First-principles data

Crystal & Symmetry & Case & Method & Remark & Result & measured \\
\hline
YCo3B2 & P6/mmm, no. 191 & at 20 GPa & r2SCAN & - & cell volume per atom 10 A^3/atom & YCo3B2 (P6/mmm) at ambient pressure: volume = 11.11 Å³/atom (diffraction) \\
AgCu3Ga2 & P3m1 & - & r2SCAN & - & ρ(300 K) 8 μΩ·cm & - \\
Fe3Co4Ge & P4/mmm, no. 123 & at 4 GPa & PET-OMat-S (machine-learned potential) & without LO-TO splitting & highest Γ-point phonon frequency 300 cm⁻¹ & - \\
MnPdNi2 & P4/mmm, no. 123 & - & HSE06 & doubtful: it relaxed to a cell whose proportions differ from the given one's by over 8%; without LO-TO splitting & highest Γ-point phonon frequency 253 cm⁻¹ & - \\
Sc3NiCu2 & Cmmm, no. 65 & +1.5% biaxial strain in the (001) plane & LDA & - & density of electronic states g(E) within roughly 0.2 eV on either side of the Fermi level 0.722 states/eV per atom & - \\
ordered CuInS1.5Te0.5 & C2, no. 5 & - & r2SCAN+SOC & - & ΔHf -0.6 eV atom⁻¹ & - \\
HfMoS3Te & P3m1 & on the lattice of TiMoS3Te & mBEEF & - & computed band gap 0.0 eV & - \\
VBiTe & Pmn21, no. 31 & - & LDA & not the ground state & density of electronic states g(E) within roughly 0.2 eV on either side of the Fermi level 0.736 states/eV per atom; spin polarisation in the vicinity of the Fermi level -24.52 %; maximum local spin moment 2.050 μ_B & - \\
ordered Na0.5K0.5Br & Fm-3m, no. 225 & - & PBEsol & without LO-TO splitting & highest Γ-point phonon frequency 125 cm⁻¹ & - \\
LaNdIn2O2 & Imma, no. 74 & - & PBEsol & - & cell volume per atom 22 A^3/atom & - \\
MgZrRu4 & F-43m, no. 216 & +1% biaxial strain in the (001) plane & HSE06 & - & computed band gap 0.0 eV & - \\
MgCd3S2Se2 & R3m & +2% biaxial strain in the (0001) plane & HSE06 & - & unit cell dimension a 3.977 Å; lattice parameter c 37.64 Å; volumetric mass density 5.639 g cm⁻³; mean nearest-neighbour (NN) spacing 2.758 Å; shortest center-to-vertex distance in the S coordination polyhedron 2.685 Å; longest center-to-vertex distance in the S coordination polyhedron 2.781 Å & - \\
TiSi3C4 & Pmm2, no. 25 & +1% biaxial strain in the (001) plane & r2SCAN & - & static k value 14 & - \\
HfZrVN2 & R3m, no. 160 & on the lattice of HfZrNbN2 & PBEsol & - & ρ(300 K) 43 μΩ·cm & - \\
CaLaAuCu & F-43m, no. 216 & - & r2SCAN & - & lowest zone-center optical phonon frequency (negative if imaginary) 52.50 cm⁻¹; electron-phonon coupling constant λ 0.538; electron mean free path at 300 K 4.619 nm & - \\
Ba2Mg2AlGa5 & C222 & - & PBEsol & doubtful: it relaxed to a cell whose proportions differ from the given one's by over 8% & density of electronic states g(E) within roughly 0.4 eV on either side of the Fermi level 0.367 states/eV per atom; isotropic shear modulus μ (Hill approximation) 34.86 GPa; isotropic Young's modulus in the Voigt–Reuss–Hill (VRH) scheme 84.51 GPa; maximum zone-centre vibrational frequency of the computational cell 250.9 cm⁻¹; ΔH_mix relative to BaMgGa3 (I-4m2) and BaMgAl3 (I-4m2) -20.30 meV per atom; ν_VRH 0.212 & - \\